{"formula": "CdHg3Se4", "sg": "P-43m, cubic", "xc": "PBEsol", "calculated density [g/cm^3]": 7.435, "mean distance to the closest neighbouring atom [angstrom]": 2.647, "unit cell dimension a [angstrom]": 6.128, "average distance between Hg and its 4 nearest neighbours [angstrom]": 2.657, "average distance between Cd and its 4 nearest neighbours [angstrom]": 2.641}
{"formula": "YRh3Ga", "sg": "Pm-3m", "xc": "PBEsol", "calculated density [g/cm^3]": 8.464, "mean distance to the closest neighbouring atom [angstrom]": 2.441, "unit cell dimension a [angstrom]": 4.509, "Ga-site bond length averaged over the 6 nearest neighbours [angstrom]": 2.255}
{"formula": "rock-salt CZr", "case": "+1.5% (001) biaxial strain", "observed": "unstrained CZr (cubic, NaCl-type, Fm-3m): density 6.51 g/cm³ (X-ray density)", "xc": "PBEsol", "calculated density [g/cm^3]": 6.580, "mean distance to the closest neighbouring atom [angstrom]": 2.320, "minimum first-shell distance around C [angstrom]": 2.320, "largest C–ligand distance in the first coordination shell [angstrom]": 2.369, "(001) out-of-plane strain [%]": -0.624}
{"formula": "CdMgTe2", "sg": "P3m1, trigonal", "xc": "PBEsol", "calculated density [g/cm^3]": 4.809, "mean distance to the closest neighbouring atom [angstrom]": 2.798, "unit cell dimension a [angstrom]": 4.575, "c lattice constant [angstrom]": 14.93, "Te-site bond length averaged over the 4 nearest neighbours [angstrom]": 2.801}
{"formula": "Si3W2", "sg": "I4/mmm, tetragonal", "xc": "r²SCAN", "calculated density [g/cm^3]": 10.98, "mean distance to the closest neighbouring atom [angstrom]": 2.600, "unit cell dimension a [angstrom]": 3.158, "c lattice constant [angstrom]": 13.70, "Si-site bond length averaged over the 10 nearest neighbours [angstrom]": 2.639}
{"formula": "N2TiY", "sg": "P4/mmm, tetragonal", "xc": "PBEsol", "calculated density [g/cm^3]": 5.785, "mean distance to the closest neighbouring atom [angstrom]": 2.265, "average distance between Y and its 6 nearest neighbours [angstrom]": 2.278, "average distance between Ti and its 6 nearest neighbours [angstrom]": 2.278}
{"formula": "L12 Au3Pd", "sg": "Pm-3m, cubic", "xc": "PBEsol", "calculated density [g/cm^3]": 17.72, "mean distance to the closest neighbouring atom [angstrom]": 2.848, "unit cell dimension a [angstrom]": 4.028, "average distance between Pd and its 12 nearest neighbours [angstrom]": 2.848, "average distance between Au and its 12 nearest neighbours [angstrom]": 2.848}
{"formula": "cubic perovskite Br3CdCs", "sg": "Pm-3m, cubic", "observed": "a = 5.33 Å (diffraction); Br3CdCs (hexagonal, P63/mmc): density 4.77 g/cm³", "xc": "r²SCAN", "calculated density [g/cm^3]": 4.713, "mean distance to the closest neighbouring atom [angstrom]": 3.004, "unit cell dimension a [angstrom]": 5.549, "Br-site bond length averaged over the 2 nearest neighbours [angstrom]": 2.775}